Computed values

Within HSE06@PBE, O6Si2Sn (C2, #5) (under uniaxial strain of +1% in the [001] direction) is found to have a calculated minimum direct band gap of 5.415 eV.

Within PBE, In2N5Sc2Y (R3m, #160) is found to have a calculated minimum direct band gap of 1.756 eV.

Ba2O6SnTi (P4/mmm, #123) was studied in PBE, where its calculated minimum direct band gap equals 2.643 eV.

AlAs2Ga (P-4m2, #115) (at the lattice parameters of GaAlP2) was studied in PBE, where its calculated minimum direct band gap equals 1.365 eV.

HgSTeZn (P3m1, #156) (biaxially strained by +0.75% in the (0001) plane) was studied in HSE06, where its calculated minimum direct band gap equals 0.595 eV.

InAlO3 (R32) was studied in PBEsol, where its calculated minimum direct band gap equals 2.783 eV.

Within GW (G₀W₀@PBEsol), C4GeSi3 (P3m1, #156) is found to have a calculated minimum direct band gap of 4.202 eV.

Within HSE06@PBE, AlInN3Y (Imm2, #44) (at 4 GPa) is found to have a calculated minimum direct band gap of 2.568 eV.

Within HSE06@PBE, Ga3PAs2 (P3m1) is found to have a calculated minimum direct band gap of 1.448 eV.

Cd2SeTe (P3m1, #156) ((0001)-plane biaxial strain: +3%, cell clamped out of plane) was studied in PBEsol, where its calculated minimum direct band gap equals 0.161 eV.

rutile MgF2 (P42/mnm) (+1.6% uniaxial strain along [110], other dimensions held) was studied in vdW-DF-C09, where its calculated minimum direct band gap equals 6.749 eV. Measurements on unstrained MgF2 (P42/mnm) find a band gap of 12.4 eV (reflectance).

BaPbS4Sn2 (C2/m, #12) (biaxially strained by +1.5% in the (010) plane) was studied in GW (G₀W₀@PBE), where its calculated minimum direct band gap equals 1.474 eV.

Within GFN1-xTB (tight binding), a 2D sheet of MoS8W3 is found to have a calculated minimum direct band gap of 1.947 eV.

lithium metaniobate (Pna21, #33) was studied in HSE06@PBE, where its calculated minimum direct band gap equals 5.171 eV. When LiNbO3 (R3c) is measured, the smallest direct gap is 3.8 eV (single crystal, optical absorption).

Ga3N4Y (Pc, #7) (at the lattice parameters of InGa3N4) was studied in PBE, where its calculated minimum direct band gap equals 2.036 eV.

Within GFN1-xTB (tight binding), 14H-SiC (P3m1) (+1.5% biaxial strain in the (10-10) plane) is found to have a calculated minimum direct band gap of 2.870 eV. Experiment gives unstrained SiC (cubic, F-43m) a smallest direct gap of 6.0 eV (300 K).

hafnium zirconate (P21/m, #11) (under uniaxial strain of +1% in the [100] direction) was studied in HSE06@PBE, where its calculated minimum direct band gap equals 6.403 eV.

MgO2Zn (P4/mmm, #123) (biaxially strained by +1.5% in the (001) plane) was studied in LDA+U, where its calculated minimum direct band gap equals 3.017 eV. Experiment gives MgO2Zn (alloy, P63mc) a band gap of 4.5 eV (film).

Within HSE06, Ge2O6SnTi (P4/mmm, #123) is found to have a calculated minimum direct band gap of 3.140 eV.

Within LDA, Br4F2Mg3 (I4/mmm, #139) is found to have a calculated minimum direct band gap of 2.958 eV.

Within HSE06, Mg2ZnO3 (P3m1) (P3m1 order with 17% unlike pairs) is found to have a calculated minimum direct band gap of 3.506 eV.

Within rSCAN, Hf3N2O3 (Cmcm, #63) (at 4 GPa) is found to have a calculated minimum direct band gap of 3.923 eV.

AlGa2InO6 (Cm, #8) (under uniaxial strain of +2% in the [001] direction) was studied in PBE, where its calculated minimum direct band gap equals 2.052 eV.

MgSe3Te3Zn5 (P3m1, #156) was studied in HSEsol, where its calculated minimum direct band gap equals 1.543 eV.